First-principles data

* Sc3InN4 (P-43m), +1% biaxial strain in the (111) plane: rev-vdW-DF2 effective mass of electrons 0.32 m_0
* CoC2N2S2, 2D form, +1% in-plane biaxial strain: PBE largest local magnetic moment (spin contribution) 0.754 μ_B
* TiSn2SSe5 (P3m1): PET-OMat-S+D3(BJ) (machine-learned potential) C44 10.20 GPa, Poisson's ratio (Voigt–Reuss–Hill average) 0.265
* CsPt2S3 (R-3m): PBEsol effective mass of electrons 0.50 m_0
* TiSiO4 (C2): SevenNet-l3i5 (machine-learned potential) (remark: without LO-TO splitting) ω_max(Γ) 1139 cm^-1
* Li9Pb4 (P6_3/mmc): r²SCAN computed band gap 0.00 eV
* Ge2N2O (Cmc2_1), (100)-plane biaxial strain: -1.2%: PBEsol average volume per atom 13.7 Å³ per atom [experiment: unstrained Ge2N2O (Cmc21): volume 13.68 Å³/atom (diffraction)]
* wurtzite BeO, uniaxial strain ε = -1.6% along [0001]: GW (G0W0 from LDA) computed smallest valence-to-conduction band gap at the same k-point 10.75 eV [experiment: unstrained BeO (wurtzite, P63mc): band gap 10.6 eV]
* ordered MoSSe0.25Te0.75 (Cm), (100)-plane biaxial strain: -1.6%: SevenNet-l3i5+D3(BJ) (machine-learned potential) average volume per atom 19.6 Å³ per atom
* Cr5P4I4 (P3m1): SevenNet-l3i5 (machine-learned potential) C44 12.88 GPa
* Pt2CuAl (P4/mmm), uniaxial strain ε = +1.5% along [110]: PBE electronic DOS in a window of about ±0.2 eV centered on the Fermi energy 0.188 states/eV per atom, avg. Fermi velocity v_F 5.783 10⁵ m/s, E(ε) − E(0) 1.577 meV per atom, σ (uniaxial, tension positive) 3.095 GPa
* ordered In0.5Ga0.5Sb (Ima2): PBEsol ΔE relative to the P-4m2 configuration 2.819 meV per atom
* Sc2GaN3 (P-3m1), lattice fixed to that of Sc2AlN3: HSE03 computed band gap 1.47 eV
* ordered Ge0.75Si0.25 (P-4m2), [100], [001] shear strain component = +4.5%: TPSS E(ε) − E(0) 8.911 meV per atom, τ 2.741 GPa
* ordered Ge0.25Si0.75O2 (Immm): PET-OMat-S (machine-learned potential) (remark: without LO-TO splitting) ω_max(Γ) 877 cm^-1
* Co3Nb4O12F2 (R-3m): PBE+U average volume per atom 13.2 Å³ per atom